DFT results

MACE-MPA-0 (machine-learned potential) run on chalcopyrite MgSnP₂ finished: cell volume per atom = 25.2 Å^3/atom
SevenNet-0 (machine-learned potential) run on PtSi in Fm-3m finished: heat of formation = -0.40 eV/atom; vs observed: PtSi (Pnma): formation enthalpy = -120 kJ/mol (298.15 K)
DFT (PBE) run on TaNb₂VO₁₀ in Pm finished: CBM effective mass = 1.75 m_e
MACE-MPA-0 (machine-learned potential) run on SrPbZr₂O₆ in Pmm2, at 5 GPa finished: cell volume per atom = 14.5 Å^3/atom
r2SCAN meta-GGA run on ordered Si₀.₅Ge₀.₅ in R3m finished: heat of formation = 0.02 eV/atom
PBE0 run on hexagonal-diamond Ge in P63/mmc, -1.6% biaxial strain in the (10-10) plane finished: calculated E_g^dir = 0.443 eV
r2SCAN meta-GGA run on InPbSi in P63/mmc finished: heat of formation = 0.43 eV/atom
HSEsol run on LaBiAl₂O₆ in P4₂/mcm (remark: doubtful: it includes the strain energy of another functional's geometry) finished: energy per atom referenced to the I4̄2m atomic arrangement = 3.535 meV per atom
DFT (PBEsol) run on Ta₂MoCN₂ in Amm2, +2.4% shear strain between [001] and [100] finished: N(E) within ~0.2 eV of E_F = 0.181 states/eV per atom, total energy per atom referenced to zero strain = 3.737 meV per atom, τ = 4.403 GPa
DFT-LDA run on VWS₂Se₂ in P3m1 finished: N(E) within ~0.2 eV of E_F = 0.498 states/eV per atom, spin polarisation of the electronic states near the Fermi level = -14.15 %, largest local magnetic moment (spin contribution) = 0.365 μ_B
optB88-vdW run on SnMoSe₄ in P6̄m2 (remark: without LO-TO splitting) finished: highest Γ-point phonon frequency = 295 cm-1
DFT (PBEsol) run on ZrW₃C₂ in P6₃/mmc finished: calculated energy gap = 0.00 eV